Computed values

1. TiRh3In2 (P4/mmm): GGA-PBEsol resistivity ρ at 300 K 23.8 μΩ·cm
2. RbPN2 (Fd-3m): HSE06 calculated E_gap 4.40 eV
3. BiAsO4 (I41/a): r2SCAN+rVV10 ΔEf -1.55 eV per atom [measured: BiAsO4 (phase not stated): formation enthalpy = -795.21 kJ/mol (298.15 K)]
4. Hg4Mg2Se5S (Cm, No. 8), +1.5% biaxial strain in the (100) plane, other dimensions held: GGA-PBEsol (remark: without LO-TO splitting) maximum zone-center phonon frequency (no LO-TO splitting) 315 cm-1
5. sodium yttrium oxide (P63/mmc, No. 194), -1% uniaxial strain along [11-20]: r2SCAN+SOC volume 13.9 A^3/atom [measured: unstrained NaYO2 (C2/c): volume = 13.62 Å³/atom (diffraction)]
6. LaCaSbTe (R3m, No. 160): r²SCAN ΔEf -1.67 eV per atom
7. SnSi7 (P3m1, No. 156), +3.6% biaxial strain in the (0001) plane, other dimensions held: HSE06 (remark: doubtful) calculated minimum direct band gap 0.261 eV
8. Pt2IrNb3 (P4/mmm, No. 123): OFR2 calculated E_gap 0.00 eV
9. Cu4SrP2 (R-3m, No. 166): GGA-PBEsol bulk elastic modulus 101 GPa
10. AlRbPH (P63mc, No. 186): GGA-PBEsol bulk elastic modulus 41 GPa
11. Zr4MoPd (P4/mmm): GGA-PBEsol (remark: without LO-TO splitting) maximum zone-center phonon frequency (no LO-TO splitting) 215 cm-1
12. HgCu2Br3I (P1, No. 1): GFN1-xTB (tight binding) G_VRH 8.78 GPa, Young's modulus E in the Hill approximation 22.74 GPa, Hill-averaged Poisson ratio 0.295, longitudinal sound velocity vl (polycrystalline) 2.345 km/s, transverse acoustic velocity vT in polycrystalline form 1.265 km/s, Debye characteristic temperature from elastic data 135.3 K
13. SiGe3C6 (Cm, No. 8): HSE06 (remark: doubtful: the cell and its end members may not have kept one structure) formation energy referenced to the C2/m phases of Si2C3 and Ge2C3 2.666 meV atom⁻¹
14. MoMn2 (I4/mmm, No. 139): r²SCAN (remark: doubtful) volume 14.5 A^3/atom
15. CaMg2NP (P4/mmm): MN15 calculated E_gap 2.64 eV
16. CuAgHf (P4/nmm, No. 129): GGA-PBEsol lowest ω_opt(Γ) (< 0 if imaginary) 75.32 cm-1